We ran mBEEF on Mg$_{5}$S$_{4}$Te in I-4m2 (+0.75% biaxial strain in the (001) plane) and found that its volume is 25 Å³ per atom. When Y3GeTeSe in C2 is calculated with r2SCAN, the volume is 26 Å³ per atom. When Na2Mg2SbBi in P4mm is calculated with PET-OMat-S (machine-learned potential), the lowest optical phonon at the zone centre (negative if imaginary) is 57.69 cm⁻¹, the mean lattice thermal conductivity at 300 K is 1.225 W/(m K), the lattice thermal conductivity across the c axis at 300 K is 1.456 W/(m K), the lattice thermal conductivity along the c axis at 300 K is 0.764 W/(m K) and the mean lattice thermal conductivity at 300 K with a single isotope of each element is 1.249 W/(m K). When Hf$_{3}$ZrMo$_{6}$Cr$_{2}$ in R3m is calculated with r2SCAN, the volume is 17 Å³ per atom. When Ta$_{2}$NbMo$_{5}$ in C2/m is calculated with r2SCAN+SOC, the volume is 16 Å³ per atom. We ran LDA on ZrOHI in R-3m (at 8 GPa) (remark: without LO-TO splitting) and found that its highest zone-center phonon frequency is 1401 cm⁻¹. We ran PET-MAD-S 1.6 (machine-learned potential) on Cs$_{2}$KI$_{3}$ in P-3m1 and found that its lowest optical phonon at the zone centre (negative if imaginary) is 36.12 cm⁻¹. We ran optB88-vdW+U on Zn$_{3}$S$_{2}$Te in P3m1 and found that its calculated band gap is 0.3 eV. We ran SevenNet-0 (machine-learned potential) on Fe$_{6}$ZnGe in P4/mmm (+0.8% biaxial strain in the (001) plane) (remark: without LO-TO splitting) and found that its highest zone-center phonon frequency is 226 cm⁻¹. When triclinic W₂SeSTe₂ in P1 is calculated with rVV10, the volume is 24 Å³ per atom. When AlBNP in Pmm2 is calculated with PBEsol, the formation energy is -0.4 eV per atom. We ran PET-OMat-S (machine-learned potential) on ZnSc$_{3}$Ru$_{2}$ in P4/mmm and found that its volume is 17 Å³ per atom. We ran PBEsol on Mg$_{2}$GaBiO$_{6}$ in R3 (-1.5% biaxial strain in the (10-10) plane) and found that its static dielectric constant is 14. When MoRh in P-6m2 is calculated with r2SCAN, the resistivity at 300 K is 14 μΩ cm. When W$_{3}$Ta in Ama2 is calculated with SevenNet-l3i5 (machine-learned potential), the bulk modulus is 283 GPa. When Nb6CN2 in P312 is calculated with PBEsol, the elastic constant C33 is 462.8 GPa, the elastic constant C44 is 147.3 GPa, the Poisson's ratio (Hill average) is 0.277, the longitudinal speed of sound in a polycrystal is 7.473 km/s, the transverse speed of sound in a polycrystal is 4.153 km/s and the elastic Debye temperature is 580.6 K. When Li₃CeBi₂ in P3̄m1 (+0.75% biaxial strain in the (10-10) plane) is calculated with r2SCAN, the volume is 24 Å³ per atom. When unstrained Li3CeBi2 (P-3m1) is measured, the volume is 23.63 Å³/atom (200 K, diffraction). We ran PBEsol on Au2AsPO8 in C2 (+2.4% uniaxial strain along [010]) and found that its energy relative to the unstrained cell is 0.173 meV/atom and its uniaxial stress, positive in tension is 0.158 GPa. When KInCl$_{3}$ in R3 (+0.5% biaxial strain in the (0001) plane) is calculated with PBEsol, the lowest optical phonon at the zone centre (negative if imaginary) is 53.76 cm⁻¹, the mean electronic relative permittivity is 3.530 and the long-wavelength refractive index (mean over directions) is 1.879. When Ba2Ir2RhAuB4 in C222 is calculated with r2SCAN, the lattice constant a is 5.487 Å, the lattice constant b is 11.82 Å, the lattice constant c is 5.485 Å, the density is 9.359 g/cm³ and the mean distance to the nearest neighbour is 2.349 Å. We ran SevenNet-l3i5 (machine-learned potential) on MoZnAl$_{2}$ in I4/mmm and found that its volume is 15 Å³ per atom. We ran r2SCAN on MgLu$_{2}$IrO$_{6}$ in R-3 (remark: without LO-TO splitting) and found that its highest zone-center phonon frequency is 700 cm⁻¹. We ran r2SCAN on Pb$_{2}$TiNbO$_{6}$ in P4/mmm (+1% biaxial strain in the (001) plane) and found that its density of states within about 0.2 eV of the Fermi level is 0.248 states/eV per atom, its energy relative to the unstrained cell is 2.889 meV/atom and its mean in-plane stress, positive in tension is 3.517 GPa. We ran revPBE0 on cooperite (PtS) and found that its calculated band gap is 2.4 eV. In experiments on it, the band gap is 0.64 eV (tetragonal, B17, polycrystal, thermal gap, p-type). When BaAlGaSe$_{4}$ in Ama2 (+1.5% uniaxial strain along [001]) is calculated with LDA, the calculated band gap is 2.3 eV. When YGaTe$_{3}$ in Cmc2$_{1}$ is calculated with optB88-vdW, the mean electron effective mass is 0.31 electron masses. We ran HSE06 on Ga$_{2}$Al$_{3}$P$_{3}$As$_{2}$ in R3m (+1% biaxial strain in the (0001) plane) and found that its calculated smallest direct gap is 2.132 eV. When Al$_{2}$Ga$_{2}$N$_{3}$As in Cm is calculated with AM05, the density of states within about 0.4 eV of the Fermi level is 0.047 states/eV per atom. When Sr$_{2}$YLaIr in P4/mmm is calculated with HISS, the lowest optical phonon at the zone centre (negative if imaginary) is 49.76 cm⁻¹. When Sr$_{2}$SnGaSi in Pm is calculated with HSE06, the volume is 28 Å³ per atom. When BaCaPd in P2$_{1}$/m is calculated with r2SCAN (remark: without LO-TO splitting), the highest zone-center phonon frequency is 176 cm⁻¹. When BeZnTeSe in P1 is calculated with HSE06, the energy of mixing from BeZnTe2 and BeZnSe2 in the R3m structure is 40.42 meV/atom.